DFT results

DFT (PBE) run on LiPuPt [P6_3/mmc] finished: largest site-resolved magnetic moment = 4.91 μB, μ_0M_s = 0.00 T, absolute value of the spin polarization at EF = 0.0 %, energy change from FM to the most stable non-FM ordering = -13 meV per magnetic atom
HSE06+D3 run on manganous iodide [Ibam] finished: largest site-resolved magnetic moment = 4.46 μB, μ_0M_s = 0.00 T, energy change from FM to the most stable non-FM ordering = -90 meV per magnetic atom; vs observed: MnI2 (CdI2 type, P-3m1): ordered moment 4.6 μB (for Mn, helimagnetic phase)
r²SCAN+U run on Cs2MnO3 [Imma] finished: largest site-resolved magnetic moment = 2.61 μB, μ_0M_s = 0.00 T, energy change from FM to the most stable non-FM ordering = -72.9 meV per magnetic atom
DFT (r2SCAN) run on RbFeO2 [Pna21] finished: largest site-resolved magnetic moment = 3.48 μB, μ_0M_s = 0.00 T, energy change from FM to the most stable non-FM ordering = -475.9 meV per magnetic atom; vs observed: RbFeO2 (Pbca): ordered moment 3.925 μB (for Fe, neutron powder diffraction)
DFT (r2SCAN) run on Lu2FeNi3Al2 [Pn-3m] finished: largest site-resolved magnetic moment = 2.18 μB, μ_0M_s = 0.00 T, absolute value of the spin polarization at EF = 0.0 %, energy change from FM to the most stable non-FM ordering = -14 meV per magnetic atom
DFT (r2SCAN) run on Li2MnO2 [Fdd2] finished: largest site-resolved magnetic moment = 3.83 μB, μ_0M_s = 0.00 T, energy change from FM to the most stable non-FM ordering = -145 meV per magnetic atom
DFT (r2SCAN) run on Sr4Mn2Cr2O11 [I4mm] finished: largest site-resolved magnetic moment = 2.94 μB, μ_0M_s = 0.34 T, absolute value of the spin polarization at EF = 29 %, energy change from FM to the most stable non-FM ordering = -74 meV per magnetic atom
DFT (r2SCAN) run on Li2EuYO4 [P2_1] (remark: the magnetic order is undecided) finished: largest site-resolved magnetic moment = 5.91 μB, μ_0M_s = 0.65 T, energy change from FM to the most stable non-FM ordering = 0.0 meV per magnetic atom
DFT (r2SCAN) run on MnNbO4 [P-42_1m] finished: largest site-resolved magnetic moment = 3.31 μB, μ_0M_s = 0.00 T, energy change from FM to the most stable non-FM ordering = -1.6 meV per magnetic atom
DFT (PBE) run on Pb2NiIrO6 [R3m] finished: largest site-resolved magnetic moment = 1.50 μB, μ_0M_s = 0.00 T, absolute value of the spin polarization at EF = 0.0 %, energy change from FM to the most stable non-FM ordering = -56 meV per magnetic atom
r²SCAN+U run on CrWCl6F [P4_2/mmc] finished: largest site-resolved magnetic moment = 2.53 μB, μ_0M_s = 0.00 T, energy change from FM to the most stable non-FM ordering = -12 meV per magnetic atom
DFT (r2SCAN) run on La3CoO [P-3m1] finished: largest site-resolved magnetic moment = 1.54 μB, μ_0M_s = 0.11 T, absolute value of the spin polarization at EF = 32 %, energy change from FM to the most stable non-FM ordering = 40.6 meV per magnetic atom
r²SCAN+U run on Tl2CrCl5 [P4/mmm] finished: largest site-resolved magnetic moment = 2.72 μB, μ_0M_s = 0.00 T, energy change from FM to the most stable non-FM ordering = -17 meV per magnetic atom
DFT (r2SCAN) run on LiCuFe2S4 [P-1] finished: largest site-resolved magnetic moment = 3.34 μB, μ_0M_s = 0.00 T, energy change from FM to the most stable non-FM ordering = -410 meV per magnetic atom
r²SCAN+U run on TiTaMoO6 [P-31m] finished: largest site-resolved magnetic moment = 1.72 μB, μ_0M_s = 0.35 T
DFT (r2SCAN) run on La2Co15Al2 [R-3m] finished: largest site-resolved magnetic moment = 1.83 μB, μ_0M_s = 1.06 T, absolute value of the spin polarization at EF = 47 %, energy change from FM to the most stable non-FM ordering = 162 meV per magnetic atom
DFT (r2SCAN) run on ScMn4Be8 [I4/mmm] finished: largest site-resolved magnetic moment = 2.56 μB, μ_0M_s = 0.00 T, absolute value of the spin polarization at EF = 0.0 %, energy change from FM to the most stable non-FM ordering = -172 meV per magnetic atom
DFT (r2SCAN) run on Sr2Mn2OSe2F2 [I4/mmm] finished: largest site-resolved magnetic moment = 3.94 μB, μ_0M_s = 0.00 T, energy change from FM to the most stable non-FM ordering = -161 meV per magnetic atom
r²SCAN+rVV10 run on Sr2Ni2GeP [Pnma] (remark: the magnetic order is undecided) finished: largest site-resolved magnetic moment = 0.29 μB, μ_0M_s = 0.08 T, absolute value of the spin polarization at EF = 25 %
r²SCAN+U run on Li5Mn3O8 [C2/m] (remark: the magnetic order is undecided) finished: largest site-resolved magnetic moment = 3.32 μB, μ_0M_s = 0.86 T, energy change from FM to the most stable non-FM ordering = 0.0 meV per magnetic atom
DFT (r2SCAN) run on Mn4Co4SiP3 [Pm] finished: largest site-resolved magnetic moment = 3.25 μB, μ_0M_s = 1.14 T, absolute value of the spin polarization at EF = 60 %, energy change from FM to the most stable non-FM ordering = 26 meV per magnetic atom
r²SCAN+U run on potassium trifluoromanganate [Cmcm] finished: largest site-resolved magnetic moment = 4.24 μB, μ_0M_s = 0.00 T, energy change from FM to the most stable non-FM ordering = -7 meV per magnetic atom; vs observed: KMnF3 (Pnma): ordered moment 4.8 μB (for Mn, 10 K, neutron powder diffraction)
HSE06+D3 run on dilithium cuprate [Immm] finished: largest site-resolved magnetic moment = 0.71 μB, μ_0M_s = 0.00 T, energy change from FM to the most stable non-FM ordering = -2 meV per magnetic atom; vs observed: ordered moment 0.963 μB (orthorhombic Immm, single crystal, for Cu, 2 K, single-crystal neutron diffraction), saturation moment per atom 0.198 μB (single crystal, in a saturating field, 1.45 K, pulsed-field magnetization to 60 T)
DFT (r2SCAN) run on orthorhombic perovskite CaCoO3 finished: largest site-resolved magnetic moment = 2.03 μB, μ_0M_s = 0.00 T, absolute value of the spin polarization at EF = 0.0 %, energy change from FM to the most stable non-FM ordering = -26 meV per magnetic atom
r²SCAN+U run on Li6Ni13Si6O32 [C2/m] (remark: the magnetic order is undecided) finished: largest site-resolved magnetic moment = 1.65 μB, μ_0M_s = 0.41 T, absolute value of the spin polarization at EF = 100 %
r²SCAN+rVV10 run on hexagonal MnNiGe finished: largest site-resolved magnetic moment = 3.69 μB, μ_0M_s = 0.00 T, absolute value of the spin polarization at EF = 0.0 %, energy change from FM to the most stable non-FM ordering = -19 meV per magnetic atom
r²SCAN+U run on Cr3O5 [P-1] (remark: the magnetic order is undecided) finished: largest site-resolved magnetic moment = 2.27 μB, μ_0M_s = 0.00 T, absolute value of the spin polarization at EF = 0.0 %, energy change from FM to the most stable non-FM ordering = -3 meV per magnetic atom
r²SCAN+rVV10 run on ordered CaMnSn0.5Ge0.5 [P4mm] finished: largest site-resolved magnetic moment = 3.97 μB, μ_0M_s = 0.00 T, energy change from FM to the most stable non-FM ordering = -268 meV per magnetic atom
DFT (r2SCAN) run on V4Mn3Cu [Im-3m] finished: largest site-resolved magnetic moment = 2.80 μB, μ_0M_s = 0.12 T, absolute value of the spin polarization at EF = 3 %
r²SCAN+rVV10 run on Cs2CrOF3 [P2_1/m] finished: largest site-resolved magnetic moment = 2.35 μB, μ_0M_s = 0.00 T, energy change from FM to the most stable non-FM ordering = -38 meV per magnetic atom
r²SCAN+U run on manganous oxide [I-4m2] finished: largest site-resolved magnetic moment = 3.99 μB, μ_0M_s = 0.00 T, energy change from FM to the most stable non-FM ordering = -178 meV per magnetic atom; vs observed: MnO (Fm-3m): ordered moment 4.79 μB (for Mn)
r²SCAN+U run on InCrF6 [Imma] finished: largest site-resolved magnetic moment = 2.41 μB, μ_0M_s = 0.00 T, energy change from FM to the most stable non-FM ordering = -5 meV per magnetic atom